Calculated properties

LiNi2Si in No. 225, Sb substitutional on Si, 1 of 8 replaced / MS-PBEl (remark: doubtful: it includes the strain energy of another functional's geometry) / substitution energy: 0.91 eV
PbCdBr2I2 in No. 12 / HSE06+D3(BJ) / mean electron mass: 0.37 m_e
Ba4Sr4Ca5 in No. 87, (101) facet, 16.5 Å thick layer / r²SCAN+D3(BJ)-ATM / work function: 2.56 eV
CsBrF6 in No. 166 / DFT-PBEsol / volume: 18.7 Å³/atom; vs measured: CsBrF6 (R-3): volume 17.48 Å³/atom (diffraction)
9R-BaRuO3 in No. 166, Y substitutional on Ru (site 1 of 2), 1 of 6 replaced / DFT-HSE06 / density of states within about 0.4 eV of the Fermi level: 0.333 states/eV per atom
In3P2As in No. 186 / DFT-PBEsol / bulk modulus: 63 GPa
BaCa2P2 in P-3m1, (10-11) surface, 7.2 Å film / DFT-PBEsol / electron affinity: 1.75 eV
PtCu5Ni in No. 1 / EAM (force field) / shear modulus (Hill average): 63.19 GPa / Young's modulus (Hill average): 167.1 GPa / highest zone-centre vibration of the computed cell: 272.9 cm⁻¹ / energy of mixing from PtNi6 and PtCu6 in the R-3 structure: 5.453 meV/atom / Poisson's ratio (Hill average): 0.322 / longitudinal speed of sound in a polycrystal: 4.535 km/s
CoCuInBi in No. 26, (010) facet, 5.5 Å thick layer / HISS / computed band gap: 0.00 eV
ZrTi4S10 in No. 164 / TASK / computed widest gap near the Fermi level: 0.609 eV / computed gap between filled and empty levels: 0.609 eV
Hf2NbTe2 in No. 139, neutral Hf vacancy, 25-atom supercell, referenced to the pure elements / r²SCAN+D3(BJ) / defect formation energy: 3.12 eV
AgAlO2 in Pna21, Ta substituting for Ag, 1 in 8 / OFR2 (remark: doubtful: it includes the strain energy of another functional's geometry) / substitution energy: 0.53 eV
Y2PdGa in Fm-3m, (110) surface, 7.4 Å film / r²SCAN+D3(BJ)-ATM / computed band gap: 0.00 eV
Sr2Pb4I5Br7 in No. 6 / rVV10 / density: 5.212 g/cm³ / mean distance to the nearest neighbour: 3.135 Å / lattice constant a: 7.931 Å / lattice constant b: 4.580 Å / lattice constant c: 19.45 Å / β of the conventional cell: 97.72 °
Ca2ZnO3 in No. 71, (001) facet, 14.5 Å thick layer / vdW-DF3-opt2 / ionization energy: 3.30 eV
C14 HfFe2 in P63/mmc, (10-10) surface, 8.4 Å film / r²SCAN+rVV10 (remark: doubtful: it includes the strain energy of another functional's geometry) / surface energy: 2.81 J/m2
TiTa2VSi8 in No. 5 / DFT-r2SCAN / lattice constant a: 3.503 Å / lattice constant b: 13.69 Å / lattice constant c: 7.105 Å
Ca2CuGe2 in No. 12, Ta substitutional on Ca (11-fold site), 1 of 12 replaced / DFT-HSE06 / density of states within about 0.4 eV of the Fermi level: 0.229 states/eV per atom
Ti2Ag in I4/mmm, (101) surface, 5.6 Å film / DFT-HSE06 / computed band gap: 0.00 eV
HoCu2Si2 in No. 139, (100) facet, 7.8 Å thick layer / MACE-MPA-0 (machine-learned potential) / surface energy: 1.57 J/m2
GaAl4As3Sb2 in No. 119 / r²SCAN-L / mean electron mass: 0.14 m_e
Hf2TaAlC3 in No. 160, neutral C-on-Al antisite defect, 28-atom supercell, referenced to the pure elements / PET-OMat-S (machine-learned potential) / defect formation energy: 3.29 eV
CsBrF in No. 139 / DFT-HSE06 / volume: 31.7 Å³/atom
In3Ga3N4As2 in P3m1, Co substituting for Ga (site 2 of 3), 1 in 9 / DFT-PBEsol / density of states within about 0.4 eV of the Fermi level: 0.214 states/eV per atom / spin polarisation near the Fermi level: -29.10 % / net spin moment of the cell: 2.886 μB / largest spin moment on one atom: 2.230 μB
BiSbAs2 in No. 160, Te substitutional on As (next to 3 Sb), 1 of 14 replaced / HSE06+D3(BJ) / density of states within about 0.4 eV of the Fermi level: 0.234 states/eV per atom
Ti3PdNi3P4 in No. 6 / DFT-r2SCAN / density of states within about 0.4 eV of the Fermi level: 0.417 states/eV per atom
Sc3InN4 in No. 59, Ti substitutional on Sc (site 2 of 3), 1 of 12 replaced / DFT-PBEsol / substitution energy: 0.65 eV
EuPd3 in Pm-3m / DFT-r2SCAN (remark: doubtful: it includes the strain energy of another functional's geometry) / energy of formation: -0.58 eV/atom
FeGa5 in No. 140 / DFT-r2SCAN / density of states within about 0.4 eV of the Fermi level: 0.390 states/eV per atom / spin polarisation near the Fermi level: -36.28 % / largest spin moment on one atom: 1.795 μB
Ca2Au4AgAl3 in C222, In substituting for Al (5-fold site), 1 in 9 / DFT-PBEsol / density of states within about 0.4 eV of the Fermi level: 0.410 states/eV per atom
Hg2ZnTe3 in No. 119, (100) facet, 9.0 Å thick layer / r²SCAN+D3(BJ) / surface energy: 0.30 J/m2
In2GaAs3 in No. 20, (110) facet, 11.3 Å thick layer / HSEsol / computed smallest direct gap: 1.457 eV